First-principles data

With r²SCAN-L, we obtain for FeGa2Si [P63/mmc] an average volume per atom of 13.6 A^3/atom. With vdW-DF2, we obtain for triclinic MgCdZnSe<sub>3</sub> [P1] an average volume per atom of 28.4 A^3/atom. With AM05, we obtain for GeC [P42/mnm] an average volume per atom of 12.7 A^3/atom. Calculations on PtGaAgZn [P4mm] with vdW-DF3-opt2 yield an average volume per atom of 16.0 A^3/atom. In experiments on ScSb (Fm-3m), the volume is 25.14 Å³/atom (diffraction). With HSE, we obtain for ScSb [P63/mmc] an average volume per atom of 25.8 A^3/atom. With PET-MAD-S 1.6 (machine-learned potential), we obtain for CaAl2Ga4 [I4/mmm] an average volume per atom of 18.9 A^3/atom. With GGA-PBEsol, we obtain for monoclinic BaSr<sub>2</sub>CaS<sub>4</sub> [P2/m] an average volume per atom of 26.9 A^3/atom. With DFT-LDA, we obtain for rhombohedral V<sub>3</sub>Mo<sub>3</sub>Si<sub>2</sub> [R32] an average volume per atom of 13.2 A^3/atom. When HgO (Pnma) is measured, the volume is 16.07 Å³/atom (diffraction). Calculations on montroydite (HgO) [Pnma] with BEEF-vdW yield an average volume per atom of 18.3 A^3/atom. Experimentally, VPt3 (I4/mmm) has a volume of 14.58 Å³/atom (diffraction). With AM05, we obtain for TiAl3-type VPt<sub>3</sub> an average volume per atom of 14.3 A^3/atom. Calculations on KNaMg2Bi2 [P4mm] with AM05 yield an average volume per atom of 31.3 A^3/atom. Calculations on CsRbCa2Bi2 [P4mm] with DFT-LDA yield an average volume per atom of 40.5 A^3/atom. Measurements on unstrained NbO (Pm-3m) find a volume of 12.44 Å³/atom (diffraction). Calculations on cubic NbO [Pm-3m] (under uniaxial strain of -1% in the [111] direction) with LAK yield an average volume per atom of 12.9 A^3/atom. With PET-OMAD-S (machine-learned potential), we obtain for SnSi2Ge2 [Cm] (at 0.5 GPa) an average volume per atom of 23.4 A^3/atom. With GGA-PBEsol, we obtain for orthorhombic NbGa [Cmcm] (biaxial ε<sub>∥</sub> = -0.5%, (010) plane) an average volume per atom of 16.1 A^3/atom. Experiment gives unstrained ZnS (4-layer polytype, P63mc) a volume of 19.81 Å³/atom (diffraction). With GGA-PBEsol, we obtain for 4H-ZnS (under uniaxial strain of -1.2% in the [11-20] direction) an average volume per atom of 19.1 A^3/atom. With r²SCAN, we obtain for tetragonal TiVSi [P4/nmm] an average volume per atom of 14.4 A^3/atom. Calculations on hexagonal IrB<sub>3</sub> [P-6m2] with r²SCAN+SOC yield an average volume per atom of 8.5 A^3/atom. With r²SCAN, we obtain for orthorhombic Y<sub>3</sub>GaO<sub>6</sub> [Cmc2<sub>1</sub>] (pressurized to 4 GPa) an average volume per atom of 12.9 A^3/atom. Calculations on tetragonal B<sub>7</sub>NP<sub>6</sub> [I-4m2] with r²SCAN yield an average volume per atom of 10.8 A^3/atom. Calculations on tetragonal MnN [I4/mmm] with r²SCAN yield an average volume per atom of 9.2 A^3/atom. Calculations on Ti3IrGa5 [P-62m] with GGA-PBEsol yield an average volume per atom of 15.4 A^3/atom. Calculations on trigonal Cd<sub>3</sub>BeS<sub>3</sub>Te [P3m1] with HISS yield an average volume per atom of 24.5 A^3/atom. With r²SCAN, we obtain for rhombohedral LuCoH<sub>6</sub> [R-3m] (biaxial ε<sub>∥</sub> = +0.75%, (0001) plane) an average volume per atom of 7.0 A^3/atom.